Computed values

Experimentally, HfOs (Pm-3m) has a = 3.239 Å (diffraction). HfOs (space group Pm-3m) was studied in DFT-PBE, where its a-axis length equals 3.254 Å, its volumetric mass density equals 17.76 g cm⁻³, its ⟨d_NN⟩ equals 2.818 Å, its shortest Os–neighbor distance in the first coordination shell equals 2.818 Å and its longest center-to-vertex distance in the Os coordination polyhedron equals 2.818 Å.

Within DFT-PBE, YNi5Sb (space group Pnma) is found to have an enthalpy of formation of -0.4 eV atom⁻¹.

Within DFT-r2SCAN, MgTiHg6 (space group P-6m2) is found to have an electronic density of states near the Fermi level (within about 0.2 eV) of 0.617 states/eV per atom.

GeBiSb3S7 (space group P3m1) (at 1 GPa) was studied in PBE0@PBE (remark: doubtful: the step to a band edge, which was taken from another method's bands, may not hold here), where its theoretical band-gap energy equals 1.2 eV.

Within DFT-r2SCAN, Mn3WP2As2 (space group Pm) (biaxial ε_∥ = +2.4%, (001) plane) is found to have an electronic density of states near the Fermi level (within about 0.2 eV) of 0.447 states/eV per atom, a spin polarization ratio near the Fermi energy of 4.72 % and a maximum site-projected spin moment of 2.673 Bohr magnetons.

Zr5C2N3 (space group R-3m) (biaxial ε_∥ = +1.5%, (0001) plane) was studied in DFT-PBEsol, where its electronic density of states near the Fermi level (within about 0.2 eV) equals 0.252 states/eV per atom, its E(ε) − E(0) equals 8.588 meV/atom and its half-trace of the in-plane stress tensor (compression negative) equals 7.464 GPa.

GdCuInO4 (space group I4mm) (pressurized to 4 GPa) was studied in DFT-PBEsol, where its a-axis length equals 3.807 Å, its lattice constant c equals 11.33 Å, its volumetric mass density equals 8.082 g cm⁻³, its ⟨d_NN⟩ equals 2.070 Å, its shortest O–neighbor distance in the first coordination shell equals 1.904 Å and its longest center-to-vertex distance in the O coordination polyhedron equals 2.258 Å.

In2GaSb3 (space group P3m1) was studied in DFT-PBE, where its enthalpy of formation equals -0.1 eV atom⁻¹.

In the lab, NaPt3B (P6/mmm) shows a volume of 14.67 Å³/atom (diffraction). Within DFT-PBE, NaPt3B (space group P6/mmm) is found to have an average volume per atom of 15 Å³ per atom.

Within PBE+U, Na2MnV3O8 (space group R3c) is found to have an enthalpy of formation of -2.3 eV atom⁻¹.

Mg6ZnO7 (space group R-3m) (biaxial ε_∥ = -2.25%, (10-10) plane) was studied in DFT-PBEsol, where its theoretical band-gap energy equals 3.7 eV.

Within DFT-r2SCAN, In2GaP2As (space group P3m1) is found to have a G_H of 36.69 GPa, a Young's modulus E in the Hill approximation of 93.45 GPa, an elastic constant C11 of 122.1 GPa, an elastic constant C12 of 42.53 GPa and an elastic constant C13 of 37.16 GPa.